DFT results

La2NiGeO6 (space group P4/mmm) | PBEsol | atomic volume 11.3 Å3/atom
O1-NiO2 (space group P-3m1), -0.5% biaxial strain in the (0001) plane | PET-MAD-S 1.6+D3(BJ) (machine-learned potential) | atomic volume 9.9 Å3/atom
cubic perovskite lanthanum aluminium oxide, biaxially strained by +2% in the (111) plane | PBE | atomic volume 11.5 Å3/atom; vs measured: unstrained LaAlO3 (Pm-3m): volume 11.11 Å³/atom (diffraction)
CoNiSi4 (space group R-3m), +3% [0001] uniaxial strain | PBEsol | DOS within ~0.2 eV of E_F 0.186 states/eV per atom | strain-induced change in total energy 8.460 meV/atom
Mg2TiGeO6 (space group R3) | MACE-MPA-0 (machine-learned potential) | bulk elastic modulus 157 GPa
YVN2Br2 (space group R3m) | revPBE (remark: doubtful: it includes the strain energy of another functional's geometry) | enthalpy of formation -0.97 eV per atom
Al3As2Sb (space group P3m1) | PBEsol | shear sound speed (polycrystalline) 2.987 km/s | Debye temperature derived from elastic moduli 338.8 K
ScInAlGaO6 (space group R3) | PBEsol | m_e* 0.34 mₑ
KBa4Sb3O (space group I4/mcm), biaxially strained by -2.25% in the (010) plane | r2SCAN | a-axis lattice constant 8.880 Å | c-axis length 16.31 Å | mass density 5.012 g cm⁻³ | mean NN distance 2.848 Å | minimum distance from K to its nearest neighbors 3.540 Å | maximum distance from K to its first-shell neighbors 3.594 Å; vs measured: unstrained KBa4Sb3O (I4/mcm): a = 8.824, c = 16.594 Å
Co2NiCu (space group Pmm2), under biaxial strain of -3.6% in the (001) plane, other dimensions fixed | PBE | DOS within ~0.2 eV of E_F 0.963 states/eV per atom | mean Fermi velocity ⟨v_F⟩ 2.705 10⁵ m/s | spin polarization around the Fermi energy -66.84 % | largest atomic spin magnetic moment 1.578 μ_B
TiSSe (space group P6_3mc) | LDA | atomic volume 19.6 Å3/atom
Fe3NiC (space group Pm-3m) | PBEsol (remark: doubtful) | magnetic moment 1.23 Bohr magnetons per atom
K2ZrMoS6 (space group P4/mmm), pressurized to 6 GPa | SCAN | atomic volume 21.8 Å3/atom
CuCl2 (space group P-3m1) | PBE+D3(BJ) | magnetic moment 0.33 Bohr magnetons per atom
Pb2NbSnO6 (space group Fm-3m) | PBE | theoretical E_gap 0.00 eV
GeSb2Se2Te2 (space group Imm2) | PBEsol | a-axis lattice constant 5.813 Å | b-axis length 5.884 Å | c-axis length 11.68 Å | mass density 6.062 g cm⁻³ | mean NN distance 2.720 Å | minimum distance from Sb to its nearest neighbors 2.595 Å